DFT results

With PET-MAD-S 1.6 (machine-learned potential), we obtain for monoclinic Al$_2$Ga$_2$N$_3$P (space group Pm) an enthalpy of formation of -0.8 eV per atom.

With PET-OMAD-S (machine-learned potential), we obtain for trigonal Sc$_2$YN$_3$ (space group P$\bar{3}$m1) (at 6 GPa) a V/N of 12 Å^3/atom.

With Stillinger-Weber (force field), we obtain for Cd3HgTe2Se2 (space group Pm) (remark: without LO-TO splitting) an ω$_{max}$(Γ) of 241 cm^-1.

Calculations on monoclinic Nb$_2$SnNiO$_8$ (space group C2/m) with PET-OMat-S (machine-learned potential) yield a lowest zone-centre optic mode frequency (negative when imaginary) of 125.3 cm^-1.

With Stillinger-Weber (force field), we obtain for wurtzite ZnTe (space group P6$_3$mc) a V/N of 28 Å^3/atom. Experimentally, it has a volume of 27.59 Å³/atom (diffraction).

Calculations on tetragonal Cu$_2$CN$_2$ (space group I4/mmm) (-2.25% biaxial strain in the (100) plane) with vdW-DF-cx yield a total energy per atom referenced to zero strain of 3.951 meV/atom and a direction-averaged in-plane stress σ$_{ip}$ (positive for tension) of -2.663 GPa.

With optB88-vdW, we obtain for an atomically thin sheet of SnPbO$_2$ (+2% uniaxial strain in its plane, at right angles to a shortest lattice vector) a calculated energy gap of 2.3 eV.

Calculations on cubic SnSe (space group Fm$\bar{3}$m) (on the lattice of SnS) with rSCAN yield a calculated energy gap of 0.4 eV. Experimentally, unstrained SnSe (B29, Pnma) has a band gap of 0.88 eV.

With r2SCAN, we obtain for rhombohedral ordered In$_{1.5}$Al$_{0.5}$O$_3$ (space group R3) (+1% biaxial strain in the (11-20) plane) an electron effective mass m* of 0.23 m0.

Calculations on cubic AlCo$_4$CuSe$_8$ (space group F$\bar{4}$3m) (-1% uniaxial strain along [111]) with PBE yield a V/N of 19 Å^3/atom.

Calculations on L10 NiPd (space group P4/mmm) with LDA yield an enthalpy of formation of 0.0 eV per atom.

With revPBE, we obtain for hexagonal ordered YIn$_{0.5}$Ga$_{0.5}$O$_3$ (space group P$\bar{6}$m2) (at 1.5 GPa) a V/N of 14 Å^3/atom.

Calculations on tetragonal CrHfN$_2$ (space group P4/mmm) (on the lattice of TiCrN2) with r2SCAN yield a calculated energy gap of 0.0 eV.

With r2SCAN, we obtain for hexagonal TiO$_2$ (space group P6$_2$22) a calculated E$_g$^dir of 3.832 eV. Experiment gives TiO2 (anatase, I41/amd) a smallest direct gap of 3.5 eV.

With PBEsol, we obtain for monoclinic FeKS$_2$ (space group C2) (on the lattice of KFeSe2) a mean nearest-neighbour (NN) spacing of 2.500 angstrom and a ⟨d$_{NN}$⟩ (S site, 2-fold coordination) of 2.203 angstrom.

With SevenNet-l3i5+D3(BJ) (machine-learned potential), we obtain for cubic K3Bi (space group Fm-3m) (+1% uniaxial strain along [110]) a V/N of 39 Å^3/atom. Measurements on unstrained K3Bi (P63/mmc) find a volume of 45.17 Å³/atom (diffraction).

With PBE, we obtain for tetragonal magnesium copper oxide MgCuO2 (space group P4/nmm, No. 129) (on the lattice of MgSnO2) a calculated energy gap of 0.0 eV.

Calculations on Cd2AsBr (space group R3m) with PBE+D3(BJ) yield an enthalpy of formation of -0.3 eV per atom.

Calculations on cubic NbAg$_3$S$_4$ (space group P$\bar{4}$3m) with r2SCAN yield a calculated E$_g$^dir of 2.189 eV.

Calculations on tetragonal AlInHgTe$_4$ (space group I$\bar{4}$) with PBEsol yield an electron effective mass m* of 0.10 m0.

With PBE, we obtain for Ti2NbGe6 (space group C222) (-2% biaxial strain in the (010) plane) (remark: doubtful) a total energy per atom referenced to zero strain of 13.22 meV/atom.

With PBE, we obtain for orthorhombic Zn$_2$MgSe$_3$ (space group Pmm2) (remark: without LO-TO splitting) an ω$_{max}$(Γ) of 296 cm^-1.

With PBEsol, we obtain for an atomically thin sheet of Nb$_2$CO$_2$ (+1% biaxial strain in its plane) an electronic DOS in a window of about ±0.2 eV centered on the Fermi energy of 0.197 states/eV per atom, a total energy per atom referenced to zero strain of 3.692 meV/atom and a mean in-plane stress (σ$_{xx}$ + σ$_{yy}$)/2 (negative in compression) of 3.784 N/m.

With PET-OMat-S (machine-learned potential), we obtain for tetragonal AlMnLa$_2$O$_6$ (space group P4/mmm) a lowest zone-centre optic mode frequency (negative when imaginary) of 57.83 cm^-1.